crystal  symmetry  case  method  remark  net magnetic moment μ [Bohr magnetons per atom]  expt.
VReSe4  #187  -  PBE  -  0.12  -
half-Heusler DyNiSb  -  -  r2SCAN  -  1.66  -
Mn2NbVO7  #46  -  r2SCAN  -  0.00  -
MnTiO2Br2  #25  -1% [100] uniaxial strain  LDA  -  0.83  -
Ta2Mo2Se5Te3  #156  -  LDA  -  0.00  -
Cu2OSe  #187  at a pressure of 6 GPa  PBE  -  0.05  -
FeBi2SnO6  Cm  -  BLYP  not the ground state  0.40  -
AgCuO4  Imma  -2% uniaxial strain along [010]  LDA  -  0.00  -
CoSO4  Cmcm  -  PBEsol  -  0.50  -
V6O7F5  #38  ordered Amm2 structure with 60% unlike-atom pairs  r2SCAN  -  0.61  -
FeCoNi  #44  at the lattice parameters of FeCoPt  PBEsol  -  1.70  unstrained Fe0.333Co0.333Ni0.333 (alloy, Fm-3m): saturation moment per atom = 1.702 μB (5 K, SQUID magnetometry)
CaMnSi  #129  +1.5% [001] uniaxial strain  PW91  -  0.65  -
NiFe  #12  -  r2SCAN  -  1.78  Fe0.5Ni0.5 (alloy, Fm-3m): saturation moment per atom = 1.69 μB (experimental value quoted from Swartzendruber et al.)
C14 ScFe2  -  FM ordering  AM05  -  0.82  ScFe2 (P63/mmc): net moment = 0.967 μB/atom (at 4.2 K, by magnetometry)
HFeSe2  Pnnm  -  PBEsol  -  0.21  -
Cu3Au-type MnZn3  -  FM ordering  PBE  -  0.65  -
Cu2NiWO6  #146  -  PBE+U  -  0.40  -
FeRhAsBi  #156  -  SCAN  not the ground state  0.72  -
Mn2NiGaN  P4/mmm  -  LDA  -  0.58  -
KMn4F13  #82  -  PBE+U  -  0.89  -
Mn2ZnTe3  #164  -1% [0001] uniaxial strain  r2SCAN  -  1.52  -
SrCo2B2O6  #121  -  PBE+U  -  0.00  -
MnFe6Co  #123  ordered P4/mmm structure with 0% unlike-atom pairs  r2SCAN+rVV10  -  2.56  -
VNiSi  F-43m  -  PBEsol  -  0.29  -